Computed values

## Pt2AgAu [P2/m], +2% biaxial strain in the (001) plane
SOGGA results
lowest optical phonon at the zone centre (negative if imaginary): 77.53 cm⁻¹

## CaPtSiGe2 [I4mm], +2.4% biaxial strain in the (110) plane, other dimensions held
r²SCAN results
density of states within about 0.2 eV of the Fermi level: 0.324 states/eV per atom
energy relative to the unstrained cell: 14.40 meV/atom
mean in-plane stress, positive in tension: 4.764 GPa

## Cd2Ge2AsP3 [C2]
HISS results
volume: 22.7 Å³ per atom

## Mg3HgS3Se [Cm]
HSE results
computed band gap: 2.52 eV

## SrCoSi6 [P4/mmm]
PBEsol+DMFT results
largest lasting moment of a d shell in the paramagnet: 0.044 μB
largest instantaneous moment of a d shell: 1.323 μB
mass enhancement of the quasiparticles: 1.053

## Sr2ZnPbS4 (strontium zinc lead sulfide) [P2/m]
mBEEF results
energy of formation: -1.36 eV per atom

## löllingite (FeAs2)
r²SCAN results
energy of formation: -0.14 eV per atom
experimental value: formation enthalpy -86 kJ/mol (powder, high-temperature calorimetry by Stolyarova)

## ZnTaN2 [I41/amd]
PET-MAD-S 1.6 (machine-learned potential) results
shear modulus (Hill average): 142.7 GPa
Young's modulus (Hill average): 365.2 GPa
elastic constant C11: 582.0 GPa
elastic constant C12: 254.1 GPa
elastic constant C13: 129.5 GPa
elastic constant C33: 387.3 GPa

## Ga5Al3TeSe7 [P3m1]
r2SCAN+D3(BJ) results
mean electron mass: 0.52 electron masses

## Y3LiAl3Ge2 (yttrium lithium aluminum germanide) [P-62m]
GGA-PBEsol results
bulk modulus: 79 GPa

## InLaTe2 (indium lanthanum telluride) [R3m]
DFT-LDA results
remark: doubtful: it includes the strain energy of another functional's geometry
energy of formation: -0.91 eV per atom

## η-AuSn4 [Ccce], uniaxially strained by -1.6% along [001]
LDA (VWN) results
density of states within about 0.2 eV of the Fermi level: 0.465 states/eV per atom

## B31 NiSi
r²SCAN results
volume: 11.9 Å³ per atom
experimental value: volume 12.09 Å³/atom (diffraction)

## Y2AgP2O [C2/m]
MACE-MPA-0 (machine-learned potential) results
lowest optical phonon at the zone centre (negative if imaginary): 81.82 cm⁻¹

## MgY2GeO6 [R-3]
GW (G0W0 from r2SCAN) results
computed band gap: 7.32 eV

## ZrTa3Cr8 [P-4m2]
r2SCAN-L results
volume: 13.9 Å³ per atom